Computed values

compound; symmetry; system; experiment; theory; result
CrPS4; -; 2D sheet; -; GGA-PBE; largest spin moment on one atom 2.666 μB
AgCuVO4; Pnma; -; ordered moment = 0.13 μB (for Cu, 0.13 K, neutron powder diffraction); r²SCAN; largest spin moment on one atom 0.610 μB
rhombohedral ScBiMn2O6; R3; +2.4% axial strain in the [0001] direction; -; GGA-PBEsol; "largest spin moment on one atom 4.006 μB; energy relative to the unstrained cell 2.245 meV/atom; uniaxial stress, positive in tension 2.922 GPa"
tetragonal BaCr2F8; I422; -; -; PBE+U; largest spin moment on one atom 2.950 μB
Mn3InGaO6; Cm; -; -; PBE+U; largest spin moment on one atom 4.560 μB
rhombohedral Ca3ScCoO6; R-3c; -; -; r²SCAN; largest spin moment on one atom 0.000 μB
monoclinic K2V2O5F2; C2/c; -; -; r²SCAN; largest spin moment on one atom 0.000 μB
Li2MgMn3O8; R-3m; -2.4% biaxial strain in the (0001) plane; unstrained Li2MgMn3O8 (cation-ordered cubic spinel, P4332): ordered moment = 3 μB (powder, for Mn, 1.8 K, SQUID magnetisation isotherm up to 7 T); LAK; largest spin moment on one atom 2.930 μB
rhombohedral NaV3S2O14; R32; -; -; r²SCAN; largest spin moment on one atom 0.000 μB
tetragonal Mn5B2P; I4/mcm; -; -; GGA-PBE; largest spin moment on one atom 1.740 μB
Ba5NiSn3O12; P31m; -; -; PBE+U; largest spin moment on one atom 1.710 μB
NiAs-type MnSe; P63/mmc; +0.5% uniaxial strain along [1-100]; -; GGA-PBE; "largest spin moment on one atom 4.056 μB; energy relative to the unstrained cell 0.088 meV/atom; uniaxial stress, positive in tension 0.373 GPa"